Simulation summary

Calculations on KHF2 (I4/mcm) (-2.4% biaxial strain in the (110) plane) with DFT-LDA yield a mean atomic volume of 11.8 Å³/atom. In the lab, unstrained KHF2 (I4/mcm) shows a volume of 13.68 Å³/atom (diffraction).